| crystal | symmetry | case | method | remark | result | observed |
|---|---|---|---|---|---|---|
| hexagonal Laves phase Mn2Co3Ge | - | - | HSE12s | - | volume 15 Å^3/atom | - |
| BiAs2InSe2Te4 | Pm | - | r²SCAN+rVV10 | - | volume 29 Å^3/atom | - |
| Cd6STe5 | C2/m | - | DFT (PBEsol) | - | average of the 6 shortest interatomic distances from the Cd site 2.950 Å | - |
| In8Pb2AsP3 | Pm | - | HSE06 hybrid DFT | - | ΔHf -0.1 eV per atom | - |
| orthorhombic AgCNS | - | under biaxial strain of +2% in the (001) plane | HSE06+BSE | - | index of refraction at 589 nm (excitons included) 2.142 | - |
| M-diniobium pentoxide | - | uniaxial strain ∥ [110]: -1% | CHGNet 0.3.0 (machine-learned potential) | - | E_strained − E_unstrained 1.018 meV atom⁻¹; longitudinal stress in uniaxial tension (+) or compression (−) -2.117 GPa | - |
| B6As5Sb | Cm | +2% biaxial strain in the (001) plane | CHGNet 0.3.0 (machine-learned potential) | - | volume 15 Å^3/atom | - |
| K7Li5Sb4O16 | P2 | - | DFT (PBEsol) | - | volume 14 Å^3/atom | - |
| 1T-PtS2 | P-3m1 | +6.75% shear strain between [11-20] and [0001] | rVV10 | doubtful: the gap is so narrow that the bands may be inverted | me* 0.25 m₀ | - |
| Mg2HfZrSb4 | P2/m | - | r2SCAN meta-GGA | - | average of the 6 shortest interatomic distances from the Mg site 2.968 Å | - |
| Sb4TeSe3I4 | P3m1 | - | r²SCAN+D4 | - | me* 2.82 m₀ | - |
| K3BSb2 | C2/c | same cell size and shape as K3BAs2 | DFT (PBEsol) | - | reciprocal of the direction-averaged inverse hole effective mass 0.576 m₀ | - |
| LuCo | R-3m | - | SCAN | doubtful: it includes the strain energy of another functional's geometry | ΔHf 0.2 eV per atom | - |
| AgNaIn2Te4 | Fmm2 | - | DFT (PBEsol) | - | volume 35 Å^3/atom | - |
| zinc titanium nitride | I-42d | - | MACE-MPA-0 (machine-learned potential) | - | K0 150 GPa | - |
| TaVIr2 | I4/mmm | - | r2SCAN meta-GGA | - | computed energy gap 0.0 eV | - |
| TiSn2NbTe8 | P3m1 | - | r2SCAN meta-GGA | - | mean density of states in a window of roughly ±0.4 eV centred on EF 0.517 states/eV per atom | - |
| Ba2MnGa2O6 | R-3m | at 5 GPa | HSE06 hybrid DFT | - | highest spin moment of any atom 3.073 μ_B | - |
| VPt7 | Fm-3m | 2 GPa | DFT-LDA | - | mean density of states in a window of roughly ±0.2 eV centred on EF 1.440 states/eV per atom; electron spin polarization in an energy window around EF 26.39 %; highest spin moment of any atom 1.030 μ_B | - |
| Nd2FeCoO6 | P4/mmm | 15 GPa | revTPSS | doubtful: the cells may be in different spin or electronic states, so their differences needn't come from the stated change | mean density of states in a window of roughly ±0.2 eV centred on EF 0.515 states/eV per atom; electron spin polarization in an energy window around EF -11.50 %; highest spin moment of any atom 2.830 μ_B | - |
| mercury monoxide | P3221 | under biaxial strain of -1.5% in the (10-10) plane | vdW-DF-C09 | - | volume 15 Å^3/atom | unstrained HgO (Imm2): volume = 16.13 Å³/atom (diffraction) |
| K3Na2AuO2Te | P-4m2 | under biaxial strain of -2% in the (001) plane | DFT (PBEsol) | - | volume 26 Å^3/atom | - |
| NbAg2 | P6/mmm | - | DFT-LDA | - | mean density of states in a window of roughly ±0.2 eV centred on EF 0.280 states/eV per atom; mean Fermi speed 5.759 10⁵ m/s | - |
| Hf2Ti4AgSb | Pm | - | PET-OMat-S (machine-learned potential) | - | ΔHf -0.2 eV per atom | - |
| Sc5SiTe4 | I4/m | - | WC | - | mean density of states in a window of roughly ±0.2 eV centred on EF 0.618 states/eV per atom | - |
| Ti2PBi | P63/mmc | - | DFT (PBEsol) | - | lowest q = 0 optical phonon frequency ν_opt (minus sign if imaginary) 71.41 cm-1 | - |
| TlRbLa2O4 | P-6m2 | - | MACE-MPA-0 (machine-learned potential) | - | K0 65 GPa | - |
| Cs2PdF3I | Amm2 | - | DFT (PBEsol) | doubtful | me* 1.25 m₀ | - |
| Ru2AlB2 | Cmmm | on the lattice of Fe2AlB2 | TM | - | mean density of states in a window of roughly ±0.2 eV centred on EF 0.508 states/eV per atom | - |
| calcium scandium oxide | Pnma | ε = +4.5% along [010], all other strain components zero | r2SCAN meta-GGA | - | computed energy gap 4.0 eV | - |
| Fr2PtF5 | P4/mmm | - | DFT (PBEsol) | - | ΔHf -2.1 eV per atom | - |
| ScTaN2O | P4mm | at 10 GPa | MACE-MPA-0 (machine-learned potential) | - | K0 81 GPa | - |